DFT results

1. PbSn$_{3}$Si$_{2}$ in I$\bar{4}$m2: DFT-r2SCAN density of electronic states g(E) within roughly 0.4 eV on either side of the Fermi level 0.096 states/eV per atom
2. InNaK$_{2}$Sb$_{2}$ in Cmce, neutral missing antimony atom (VSb) (9-fold site), 24-site supercell, all Δμ = 0 relative to the elemental phases: DFT-PBEsol defect formation enthalpy ΔH$_{f}$ 1.8 eV
3. Sn$_{2}$Mg$_{5}$ in Ibam, (010) face, 14.1 Å thick film: DFT-HSE06 (remark: doubtful: it includes the strain energy of another functional's geometry) surface energy 0.6 J/m2
4. GaInBAs$_{3}$ in P1, neutral indium-on-gallium antisite defect (InGa) (site 1 of 2), 24-site supercell, all Δμ = 0 relative to the elemental phases: DFT-HSE06 (remark: doubtful: it includes the strain energy of another functional's geometry) defect formation enthalpy ΔH$_{f}$ 0.3 eV
5. MnIn$_{2}$ZnO$_{6}$ in R3, germanium atom occupying an indium lattice site (GeIn) (site 1 of 2), 1/8 substitution: AK13 total magnetic moment per cell 13 μ_B, largest on-site spin moment 3.282 μ_B
6. Sc6Sb2As3Te in C2/m, neutral Te-on-As antisite (site 1 of 2), 36-atom cell: DFT-PBEsol density of electronic states g(E) within roughly 0.4 eV on either side of the Fermi level 0.322 states/eV per atom
7. Cu3AsS4 in P-43m, Se substituting for As, 1 in 4: DFT-r2SCAN density of electronic states g(E) within roughly 0.4 eV on either side of the Fermi level 0.396 states/eV per atom
8. Ta5Nb in R-3m: DFT-HSE06 calculated band gap E$_{g}$ 0.0 eV
9. SnSi9 in I-4, Al substituting for Sn, 1 in 4: MACE-MPA-0 (machine-learned potential) substitution energy E$_{sub}$ 0.0 eV
10. Sb$_{2}$SeTe$_{2}$ in P$\bar{1}$, chlorine atom occupying a selenium lattice site (ClSe) (6-fold site), 1/6 substitution: rev-vdW-DF2 substitution energy E$_{sub}$ -0.3 eV
11. PtCuF$_{6}$ in R$\bar{3}$: DFT-PBEsol density of electronic states g(E) within roughly 0.4 eV on either side of the Fermi level 0.395 states/eV per atom, spin polarization near the Fermi level -81.73 %, largest on-site spin moment 0.660 μ_B
12. Pd$_{5}$Pt in C2/m, (100) face, 9.0 Å thick film: DFT-HSE06 calculated band gap E$_{g}$ 0.0 eV
13. Sn$_{4}$NiPd in P2$_{1}$/c, (010) face, 3.5 Å thick film: DFT-HSE06 density of electronic states g(E) within roughly 0.2 eV on either side of the Fermi level 0.567 states/eV per atom
14. BeCdSe2 in P-4m2, neutral Be vacancy, 32-atom cell: DFT-HSE06 calculated largest eigenvalue gap in the neighborhood of the Fermi level 2.421 eV, calculated electronic gap between occupied and empty levels 0.000 eV
15. LiNbO3-type NiTiO$_{3}$: DFT-r2SCAN (remark: not the ground state) net magnetic moment μ 0.4 μB per atom [lab value: NiTiO3 (R-3): saturation moment per atom 0.446 μB (in a saturating field, 1.5 K, pulsed-field magnetisation)]
16. HgCdTe$_{2}$ in Cm: DFT-HSE06 calculated band gap E$_{g}$ 0.6 eV
17. ZrPd2Cu in Pmmn, (100) surface, 6.8 Å film: DFT-HSE06 work function 4.1 eV
18. huanzalaite (magnesium tungstate), copper atom occupying a magnesium lattice site (CuMg), dopant: Cu, 12.5%: DFT-HSE06 cell length a 4.688 Å, unit-cell edge length b 5.705 Å, c lattice constant 4.907 Å, mean dopant–neighbour distance over the 6 closest atoms 2.099 Å, volume change per atom 0.060 %
19. Pd$_{3}$Ti$_{2}$ in Cmcm, (010) face, 9.4 Å thick film: DFT-r2SCAN (remark: doubtful) density of electronic states g(E) within roughly 0.4 eV on either side of the Fermi level 0.881 states/eV per atom
20. GaNaSi in P$\bar{3}$m1: DFT-r2SCAN cell length a 4.095 Å, c lattice constant 9.367 Å
21. Mo$_{2}$WTaSe$_{8}$ in Imm2: GFN1-xTB (tight binding) density of electronic states g(E) within roughly 0.4 eV on either side of the Fermi level 0.373 states/eV per atom
22. FeSr$_{2}$O$_{3}$F in I4mm: DFT-HSE06 cell length a 3.873 Å, c lattice constant 12.98 Å
23. Ni$_{2}$LaSi$_{2}$ in P4/nmm, (100) face, 6.1 Å thick film: DFT-HSE06 work function 3.7 eV
24. TiRb$_{2}$F$_{5}$ in Immm, (010) face, 12.6 Å thick film: SevenNet-l3i5 (machine-learned potential) surface energy 0.4 J/m2